r2SCAN gives In11Sn in P6/mmm a mean atomic volume of 27 Å³/atom.
r2SCAN gives Pd6SnSb in P4/mmm a mean atomic volume of 16 Å³/atom.
r2SCAN predicts that Ni2RhSi2 in C2/m has a mean atomic volume of 12 Å³/atom.
r2SCAN gives AgIn5Ga4 in P4/mmm a mean atomic volume of 22 Å³/atom.
r²SCAN+U gives Rb3TlPu2O9 in P-3m1 a mean atomic volume of 17 Å³/atom.
r²SCAN+U gives SrNiF4 in P21/c a mean atomic volume of 14 Å³/atom.
r2SCAN predicts that Sr2MgRhO6 in I4/m has a mean atomic volume of 12 Å³/atom.
r2SCAN predicts that Cu2Ag5 in I4/mmm has a mean atomic volume of 16 Å³/atom.
r2SCAN predicts that Na2Ca3Si3O10 in C2/c has a mean atomic volume of 13 Å³/atom. When it is measured, the volume is 13.76 Å³/atom (diffraction).
r2SCAN gives Ag4AsSe5 in I4 a mean atomic volume of 21 Å³/atom.
r2SCAN gives Mg4Zn2In in R-3m a mean atomic volume of 21 Å³/atom.
r²SCAN+rVV10 predicts that C14H18O10S2 in P-1 has a mean atomic volume of 10 Å³/atom. In experiments on it, the volume is 10.36 Å³/atom (150 K, diffraction).
r2SCAN gives La3Y2 in R-3m a mean atomic volume of 36 Å³/atom.
r²SCAN+rVV10 predicts that CsLiTiCl6 in P312 has a mean atomic volume of 30 Å³/atom.
r2SCAN gives RhInSn3 in C2/m a mean atomic volume of 24 Å³/atom.
r2SCAN gives Ag2Zn3Al4 in P3m1 a mean atomic volume of 16 Å³/atom.